Simulation summary

Formula; Symmetry; System; Functional; Remark; Result; observed
InGa₄AsPSb₃; P1; lattice parameters set to InAl₄AsPSb₃ values; MGGAC; -; computed smallest direct gap 1.158 eV; -
KAgF2; Pmma; -; MS2; -; computed smallest direct gap 1.309 eV; -
YLuO₃; R3̄c; -; DFT-HSE06; -; computed smallest direct gap 4.840 eV; -
CaCdOS; P63mc; -; MN12-SX; -; computed smallest direct gap 2.716 eV; -
RaPtCl6; R-3m; -; DFT-HSE06; -; "computed smallest direct gap 3.029 eV; median energy of the optical transitions 8.906 eV"; -
C₄H₉NO₄Se; Pc; -; DD-r²SCANH; -; computed smallest direct gap 7.340 eV; -
NaLiSn₄Cl₁₀; I422; -; rSCAN; -; computed smallest direct gap 3.230 eV; -
TiSeO₅; C2/c; lattice parameters set to MnSeO₅ values; DFT-HSE06; -; computed smallest direct gap 3.725 eV; -
C₆H₁₀F₆N₂Si; P2/c; -; DD-r²SCANH; -; computed smallest direct gap 7.820 eV; -
Rb₄ZnCdGeSn; Cm; -; DFT-HSE06; -; computed smallest direct gap 0.817 eV; -
AlBrI₂; P1̄; 8 GPa; SCAN0; -; computed smallest direct gap 2.748 eV; -
BeZnSe2; Cm; +1.6% uniaxial strain along [010], other dimensions held; DFT-r2SCAN; -; computed smallest direct gap 2.991 eV; -
In2TeSe; P3m1; -; GW (G0W0@HSE06); -; computed smallest direct gap 1.139 eV; -
silver antimony sulfide; Pnma; under biaxial strain of +1% in the (010) plane, other dimensions fixed; DFT-HSE06; -; "computed smallest direct gap 1.944 eV; hole mass (harmonic mean over directions) 1.381 m_e; energy relative to the unstrained cell 0.877 meV/atom; mean in-plane stress, positive in tension 0.675 GPa"; unstrained AgSbS2 (miargyrite, monoclinic, Cc): band gap = 1.72 eV (powder, diffuse reflectance spectroscopy)
InAl5As4P2; P3m1; at 2 GPa; DD-r²SCANH; -; "computed smallest direct gap 2.730 eV; median energy of the optical transitions 5.507 eV"; -
C6H6BIO2; P-1; at 0.5 GPa; HSE06+D3; -; computed smallest direct gap 4.364 eV; -
SrSn₃Ti₄O₁₂; Amm2; 8 GPa; evGW0@PBEsol; -; computed smallest direct gap 2.987 eV; -
Ag₂P₂O₇; C2/m; -; DFT-r2SCAN; doubtful: the gap is so narrow that the bands may be crossed or inverted; computed smallest direct gap 0.288 eV; -
Au₂AlGaSe₄; I4̄; -; r²SCAN0; -; "computed smallest direct gap 1.560 eV; median energy of the optical transitions 5.933 eV"; -
ordered Hg₀.₅Zn₀.₅Te; P3m1; -; B1WC; -; computed smallest direct gap 0.664 eV; -
C₄H₇I₂NS₂; Cc; +1.6% [010] uniaxial strain; DSH+SOC; -; computed smallest direct gap 4.116 eV; -
Cs2AuCuTe2; C2/m; on the lattice of Rb2AuCuTe2; DFT-HSE06; -; computed smallest direct gap 2.277 eV; -
YScO3; Pnma; +1.5% uniaxial strain along [100]; SCAN; -; computed smallest direct gap 5.001 eV; -
Pb₃Y₂MoO₉; P3̄m1; -; WC; -; computed smallest direct gap 2.163 eV; -